Computed values

According to r2SCAN+rVV10, Re_3/α-Al₂O₃(0001) (clean surface) (lowest-energy structure lying parallel to the surface) has a minimum Re–Re distance within the cluster of 2.28 Å, a shortest interatomic distance to O in the surface of 2.11 Å, a sum of the Bader charges of the cluster atoms of 0.00 e, a net spin magnetization of the cluster by Hirshfeld partitioning of 0.9 μ_B and a binding energy of the cluster to the surface, relative to the free cluster in the same frozen geometry (positive if bound) of 5.77 eV.
According to r²SCAN, Mg-doped wurtzite ZnO with Mg on 33.3% of cation sites ((0001) film, -3% biaxial strain, one Zn₃₂Mg₁₆O₄₈ SQS) (remark: not checked against measurements) has a thickness coupling coefficient kt² of 5.2 %.
At the ωB97M-V//ωB97X-D3(BJ) level, the gas-phase dissociative electron attachment e⁻ + InMe(NH3) → InMe⁻ + NH3 (remark: not checked against measurements) shows a reaction threshold energy from thermochemistry at 0 K of 0.22 eV.
According to r2SCAN+rVV10, two layers of pseudomorphic Ru on Cu(111) (remark: the slab's magnetism may be an artefact; the added element's arrangement is assumed) has a vacuum work function of 5.09 eV.
According to LAK on r2SCAN+rVV10 geometries, 2H-WSe2 (P63/mmc) with As on 2.08% of the Se sites (6.7×10²⁰ cm⁻³) (bulk layered crystal, periodic array of neutral dopants, at the undoped r2SCAN+rVV10 lattice, no spin-orbit coupling) (remark: not checked against measurements; the sampled k-points may miss some valleys) has a depth of the Fermi level below the VBM of 0.279 eV and a CBM position above E_F of 1.425 eV.
According to r2SCAN+rVV10, the reaction Ta-O + H2 → Ta-H + H-O of one molecule with one Ta-O bond in Ta₂O₅ in the amorphous state (one site selected for a low-lying transition state and product, d(Ta–O) = 1.98 Å, ∠Ta–O–Ta = 105°, attacked Ta with 5 O neighbors, leaving O with 2 Ta) (remark: this method missed its lab check on reaction energies; a learned potential made the glass; other bonds change too; the search is unsure in glasses with a metal; reducing the cations instead may be far more favourable; the attacked bond doesn't fully break) has a ΔG_r (T = 25 °C, p_i = 1 bar for every gas) of 0.71 eV, a ΔG_r (T = 400 °C, p_i = 1 bar for every gas) of 1.20 eV and a ΔG_r (T = 900 °C, p_i = 1 bar for every gas) of 1.85 eV.
According to HISS, interstitial H in amorphous In-Zn oxide (In:Zn = 1:3) (153-atom sample no. 3, Fermi level at the conduction band minimum, against ½H2) (remark: a learned potential made the glass; not checked against measurements) has a formation energy E^f[X^q] of the lowest-energy site, q = +1 of -1.41 eV, a formation energy of the charge -1 defect at its most stable site, with only hydrides counted in the -1 state of 0.62 eV and a most-stable-site formation energy (charge -1, OH plus two adjacent trapped electrons) of 0.84 eV.
At the CCSD(T)//ωB97X-D3(BJ) level, the gas-phase electron–SOF₂ collision process yielding the SF₂⁺ fragment ion, a neutral O atom and 2 free electrons (remark: not checked against measurements) shows a reaction threshold energy from thermochemistry at 0 K of 15.52 eV.
At the PBE0-D3(BJ)/SMD//B3LYP-D4 level, the aqueous cleavage of the Ti-N bond of Ti(OH)3-NHTi(OH)3 (a cluster model of the oxidised surface of a nitride of Ti) by two HF (with 3 extra waters treated explicitly, 1 mol L⁻¹ preassembled etchant, metal first coordinates the incoming group) (remark: this method missed its lab check; no saddle was found, so a constrained structure stands in for it; includes the metal's uptake of water; the metal may hold too few waters; forms with a further bridge, which can be much lower, were left out) shows a Gibbs free energy change from the isolated reactants to transition state 3 (titanium–nitrogen bond scission) at 25 °C of -48.9 kJ/mol.
According to PBEsol, a V_Au center in face-centered cubic Au (in the lowest-lying minimum on its diffusion path) (remark: this method missed its lab check) has an elastic dipole P, with P_ij = P δ_ij (positive for expansion of the host) of -7.2 eV.
According to r2SCAN+rVV10, a free-standing (111) film of 6 cation layers cut from polar orthorhombic (Pca21) HfO2 (polar axis c, bare) (remark: not checked against measurements) has a mean d(M–O_2c) at the P⁺ surface of 2.04 Å, an average Bader charge on O atoms bonded to 2 cations at the positively polarized surface of -1.31 e, a mean d(M–O_3c) at the P⁺ surface of 2.14 Å, an average Bader charge on O atoms bonded to 3 cations at the positively polarized surface of -1.34 e, a mean d(M–O_4c) at the P⁺ surface of 2.17 Å and an average Bader charge on O atoms bonded to 4 cations at the positively polarized surface of -1.34 e.
According to r2SCAN+rVV10, the etch step *IrCl3 + *Cl → IrCl4(g) (the Ir is an adatom, and takes Cl from the terrace) on Ir(111) with 5.9 Cl per nm² on its terrace (1.02 nm² cell) (remark: the open-shell product is less sure) has a ZPE correction to the reaction energy with products fully separated of -0.04 eV.
At the ωB97M-V//ωB97X-D3(BJ) level, the gas-phase dissociative ionization e⁻ + ZnMe2(SMe2) → ZnMe(SMe2)⁺ + CH3 + 2 e⁻ (remark: not checked against measurements) shows a reaction threshold energy from thermochemistry at 0 K of 8.16 eV.
At the scalar-relativistic ωB97M-V level, an isolated neutral As–Os atom pair (head-on approach along the lowest potential curve found, at the stated c.m. energy) (remark: not checked against measurements) shows a minimum approach distance at an energy of 1000 eV of 0.673 Å and a minimum approach distance at an energy of 3000 eV of 0.4986 Å.
According to PBEsol on HSE06 geometries, a Ru_Zn center in wurtzite ZnO (space group P6₃mc, no. 186) (charge +1, spin 5/2, about C3v symmetry, nucleus: Ru with 4 O at 2.04 to 2.05 Å, part of the defect and with the most spin) (remark: transition-metal guests' couplings missed their lab check; the orbital term is left out, and may be large) has an isotropic HFCC of ¹⁰¹Ru of 48.5 MHz and a ¹⁰¹Ru anisotropic hyperfine constant b (A∥ = a + 2b) of -0.04 MHz.
At the ωB97M(2)//PBE0-D3(BJ) level, gaseous YBr shows a singlet → triplet spin-state energy ΔE of 64.8 kJ/mol.
At the binary-encounter-Bethe (BEB) theory on Hartree-Fock orbitals with an ωB97M-V threshold level, gaseous Fe(CO)2 (name: dicarbonyliron) (remark: not checked against measurements; Hartree-Fock's electronic state may differ from DFT's) shows a peak electron-impact TICS of 8.63 Å² and an electron energy E_max at peak ionization cross section of 92 eV.
At the RPBE on r2SCAN geometries level, Pt on Zr's site at the coherent twin boundary through the cations on (111) in cubic zirconium nitride (ZrN) (space group Fm3̄m, no. 225) (remark: not checked against measurements; the reference site may not be converged; a lower structure may be missing) shows a ΔE_seg (site adjacent to the fault plane, nearest position, negative = segregation favored) of -0.032 eV.
At the r²SCAN level, an O atom (bonded to 2 In and 2 Zn; 3.20 Å from the defect) at an O vacancy holding two H (charge 0; as two H on metals; the missing O was bonded to 2 In and 2 Zn; nearest metals In at 2.2 Å, In at 2.2 Å, Zn at 2.6 Å, Zn at 3.1 Å and In at 3.7 Å) in amorphous indium gallium zinc oxide with an atomic ratio of In:Ga:Zn = 2:1:2 (remark: such values missed their lab check; a learned potential made the glass) shows a C_Q (e²qQ/h) of ¹⁷O of 2.16 MHz and an EFG asymmetry parameter η of 0.58.
At the r2SCAN-D4//ωB97X-D3(BJ) level, electron ionization of gaseous SiCl₂(OH) with neutral loss of SiCl₂ to leave OH⁺ and 2 free electrons (remark: not checked against measurements) shows a reaction threshold energy from thermochemistry at 0 K of 16.74 eV.
At the RPBE level, diffusion of N along the Σ3 (112) symmetric tilt grain boundary with a [11̄0] tilt axis in bcc Mo (remark: the same calculation in r2SCAN missed its lab check) shows a ΔE_sub of N relative to the most stable N state there of 1.84 eV and a relative stability of the N interstitial (energy above the lowest-energy N state there) of 0.00 eV.
At the optB88-vdW//rev-vdW-DF2 level, Ti5Si4 (space group P41212) shows a ΔH_f of -0.73 eV per atom. In the lab, it shows a formation enthalpy of -707 kJ/mol (direct reaction calorimetry).
According to RPBE//rev-vdW-DF2, Rh(CH₂CHCH₂)(CH₂CHCH)* dissociation into Rh(CH₂CHCH₂)* and CH₂CHCH* on the Al/Rh-terminated RhAl(110) surface (remark: no saddle, as the path falls straight to the products) has an energy barrier of the proposed pathway from the adsorbed reactant of 1.01 eV.
According to B2GP-PLYP-D3(BJ)//ωB97X-D3(BJ), the gas-phase DEA pathway of Fe(CO)(NO)₂ with Fe(CO)(NO)⁻ as the ionic fragment and NO as the neutral fragment (remark: not checked against measurements) has a reaction threshold energy from thermochemistry at 0 K of 0.27 eV.